Computed values

| Compound | Symmetry | System | experiment | Theory | Remark | Result |
|---|---|---|---|---|---|---|
| Mg₂Cd₂ZnTe₅ | I-4m2 | neutral zinc-site vacancy, supercell size: 50 atoms | - | mBEEF | - | computed largest energy gap near the Fermi level 1.764 eV; computed E_gap (HOMO-LUMO) 0.000 eV |
| Ca₃RuO₆ | R-3 | sulfur-for-oxygen substitution (site 2 of 2), 1/24 substitution | - | r²SCAN0 | doubtful: the cells may be in different spin or electronic states, so their differences needn't come from the stated change | computed largest energy gap near the Fermi level 2.186 eV; computed E_gap (HOMO-LUMO) 2.186 eV; maximum spin magnetic moment on a single atom 1.880 Bohr magnetons |
| orthorhombic copper germanate | - | tellurium-for-germanium substitution, 1/6 substitution | undoped CuGeO3 (Pmma): optical gap = 3.5 eV (roughly, at an unstated temperature, from the absorption edge) | HSE12s | not the ground state | computed largest energy gap near the Fermi level 2.998 eV; computed E_gap (HOMO-LUMO) 2.998 eV; total spin moment per cell 6 Bohr magnetons; maximum spin magnetic moment on a single atom 0.836 Bohr magnetons |
| tetragonal SrTiO3 | I4/mcm | Mn substituting for Ti, 1 in 8 | undoped SrTiO3 (I4/mcm): band gap = 3.2 eV (single crystal, 4.2 K, spectroscopic ellipsometry) | hybrid DFT (HSE06) | - | computed largest energy gap near the Fermi level 2.846 eV; computed E_gap (HOMO-LUMO) 2.846 eV; total spin moment per cell 3 Bohr magnetons; maximum spin magnetic moment on a single atom 2.712 Bohr magnetons |